DFT results

Crystal & Space group & System & Theory & Remark & Result & experiment \\
\hline
CdAs2 & I4122 & - & r2SCAN meta-GGA & - & cell parameter a 8.050 angstrom; cell length c 4.708 angstrom & a = 7.954, c = 4.678 Å (tetragonal, 300 K) \\
Fe2GeSi & P4/mmm & - & r2SCAN meta-GGA & without LO-TO splitting & highest Γ-point phonon frequency 421 cm^-1 & - \\
super-Cmcm InSb & - & (110) facet, 4.3 Å thick layer & MS1 & - & computed electronic band gap 0.00 eV & bulk InSb (F-43m): band gap = 0.17 eV (298 K, direct) \\
Sn2S3Te & Pm & point defect Bi_Sn (site 2 of 4), 1 out of 8 & MS-PBEl & doubtful: it includes the strain energy of another functional's geometry & substitution energy 0.90 eV & - \\
Na2ZnO2 & P21/c & - & r2SCAN meta-GGA & - & cell parameter a 7.687 angstrom; b 5.951 angstrom; cell length c 5.675 angstrom & - \\
Ta5Te2 & - & point defect Nb_Ta (next to 13 Ta and 1 Te) in a sheet, 1 out of 20 & r2SCAN meta-GGA & - & substitution energy -0.03 eV & - \\
La2NiPtO6 & C2/m & point defect Bi_Ni, 1 out of 4 & r2SCAN+rVV10 & not the ground state & net magnetic moment of the simulation cell (spin only) 5 μB; largest on-site spin moment 1.580 μB & - \\
OsGa2 & Fddd & point defect Al_Ga, 1 out of 24 & PET-OMAD-S (machine-learned potential) & - & substitution energy -0.53 eV & - \\
GaAl3P3Sb & P3m1 & neutral Ga vacancy, 32-atom cell & HSE06 hybrid DFT & doubtful: the moment doesn't fit the electron count, so bands are partly filled on this k-mesh & computed maximum bandgap in the neighbourhood of the Fermi energy 0.605 eV; computed HOMO-LUMO gap 0.000 eV; net magnetic moment of the simulation cell (spin only) 2 μB; largest on-site spin moment 0.333 μB & - \\
CsRbS2 & Imm2 & point defect V_Cs (q = 0), 32-atom cell, μi = μi(pure element) & MACE-MPA-0 (machine-learned potential) & - & formation energy E_f 1.86 eV & - \\
Ta8Pt & Fmmm & point defect Ti_Ta (next to 8 Ta), 1 out of 32 & PET-OMat-S (machine-learned potential) & - & substitution energy 0.09 eV & - \\
BaPdAg2 & R-3m & (11-20) facet, 6.9 Å thick layer & r2SCAN meta-GGA & - & avg. NN distance rNN 2.851 angstrom; distance between the top and bottom atomic planes of the slab 4.821 angstrom; minimum nearest-neighbour distance 2.693 angstrom & - \\
DyAl & Pm-3m & (110) surface, 10.1 Å film & DFT (PBEsol) & doubtful: the run may have ended in a false, metastable or unconverged electronic or spin state & specific surface energy 0.99 J m-2 & - \\
TiMoAl2 & Imm2 & - & OFR2 & doubtful: it includes the strain energy of another functional's geometry & ΔEf -0.28 eV per atom & - \\
Y3ScTe8 & C2 & - & r2SCAN meta-GGA & - & volume 30.1 A^3/atom & - \\
Rb2KV3Cl18 & Imm2 & - & r2SCAN meta-GGA & doubtful: it includes the strain energy of another functional's geometry & ΔEf -1.46 eV per atom & - \\
B-Gd2O3 & - & point defect Sc_Gd (site 1 of 3), 16.7% Sc doping & LDA+U & - & net magnetic moment of the simulation cell (spin only) 35 μB; largest on-site spin moment 6.861 μB & - \\
Na2LiCoH6 & P-3m1 & - & HSE06 hybrid DFT & - & volume 10.5 A^3/atom & - \\
TiRh3 & Pm-3m & (111) surface, 8.8 Å film & r2SCAN meta-GGA & - & work function Φ 4.70 eV & - \\
CaV2O5 & P21/m & - & r2SCAN+rVV10 & - & largest on-site spin moment 0.765 μB & - \\
alpha-Si3N4 & P31c & Mg substituting for Si (site 1 of 2), 1 in 12 & HSE06 hybrid DFT & - & computed maximum bandgap in the neighbourhood of the Fermi energy 4.428 eV; computed HOMO-LUMO gap 1.127 eV; net magnetic moment of the simulation cell (spin only) 2 μB; largest on-site spin moment 0.581 μB & undoped Si3N4 (P31c): optical gap = 5.6 eV (powder, diffuse reflectance edge) \\
Na2Li2RuO4 & C2/m & Hg substituting for Li, 1 in 6 & HSE06 hybrid DFT & not the ground state; doubtful & computed maximum bandgap in the neighbourhood of the Fermi energy 0.875 eV & - \\
Cu2SbTe3 & Cc & Co substituting for Cu (site 1 of 2), 1 in 12 & SOGGA11 & doubtful: it includes the strain energy of another functional's geometry & substitution energy -0.37 eV & - \\
CaZn11 & I41/amd & point defect Al_Zn (site 3 of 3), 1 out of 22 & r2SCAN meta-GGA & - & near-Fermi-level density of states (DOS, window half-width ≈ 0.4 eV) 0.193 states/eV per atom & - \\
MgMnSn4 & Fmmm & point defect Cu_Mn, 1 out of 4 & r2SCAN meta-GGA & doubtful & substitution energy 0.57 eV & - \\
Pb2VO4 & I4/mmm & - & r2SCAN+rVV10 & - & near-Fermi-level density of states (DOS, window half-width ≈ 0.4 eV) 0.240 states/eV per atom; spin polarization near EF 97.78 %; largest on-site spin moment 0.916 μB & - \\
Cu2GeTe3 & Imm2 & (010) facet, 12.6 Å thick layer & GAM & doubtful: it includes the strain energy of another functional's geometry & specific surface energy 0.17 J m-2 & - \\
LaNi4Ge2 & I4/mcm & - & r2SCAN meta-GGA & - & ΔEf -0.46 eV per atom & - \\
Mg6NiO8 & Fm-3m & - & DFT (PBEsol) & doubtful & mh* (harmonic average over directions) 3.802 m₀ & - \\
TaWIr6 & P-6m2 & point defect H_i (q = 0), 24-atom cell, μi = μi(pure element) & DFT (PBEsol) & - & formation energy E_f 0.69 eV & - \\
Zr5Cu3 & P4/mmm & point defect V_Cu (q = 0) (12-fold site), 32 atoms per supercell & r2SCAN meta-GGA & doubtful: the cells may differ in a second way, such as a distortion that only some of them made, so their differences needn't come from the stated change & near-Fermi-level density of states (DOS, window half-width ≈ 0.4 eV) 0.854 states/eV per atom & - \\
2H-SiC & P63mc & - & r2SCAN meta-GGA & - & volume 10.3 A^3/atom & volume = 10.34 Å³/atom (diffraction) \\